Simulation summary

Task: estimate the HSE result for a (110)-oriented Ca2Hf3O8 surface (#12) (5.5 Å thin film).
Answer: VBM depth below vacuum 6.88 eV

Task: estimate the MACE-MPA-0 (machine-learned potential) result for iron dinitride (#58) (remark: doubtful: it relaxed to a cell whose proportions differ from the given one's by over 8%).
Answer: bulk elastic modulus 241 GPa
As measured, it has a bulk modulus of 344 GPa (powder X-ray diffraction in a diamond anvil cell).

Q: What does r²SCAN give for a neutral Cr vacancy (3-fold site) in Cr5B2Ge (I4/mcm) (32-atom cell)?
A: The average outward breathing displacement of the defect's nearest neighbours is -0.059 Å and the maximum change in position of a host atom is 0.232 Å.

Q: What does GGA-PBEsol give for ordered ZnS0.5Se0.5 (#6)?
A: The calculated widest DOS gap near the Fermi level E_F is 1.540 eV and the calculated E_LUMO − E_HOMO is 1.540 eV.

Q: What does r2SCAN+rVV10 give for V_O⁰ (site 4 of 6) in ScZn3InO6 (#160) (vs. pure elements, 33 atoms/cell)?
A: The formation energy is 6.34 eV.

Task: estimate the HISS result for a (100)-oriented TlSe-type In0.5Ga0.5Te surface (4.1 Å thin film).
Answer: E_vac − E_CBM 4.58 eV

Task: estimate the GGA-PBEsol result for a (110)-oriented zircon-type cerium(IV) silicate surface (4.9 Å thin film).
Answer: E_surf 0.95 J m-2

Q: What does HSE give for V_Nb⁰ (site 2 of 5) in ordered Ta0.375Nb0.625P (#8) (vs. pure elements, 32 atoms/cell) (remark: doubtful: it includes the strain energy of another functional's geometry)?
A: The formation energy is 5.26 eV.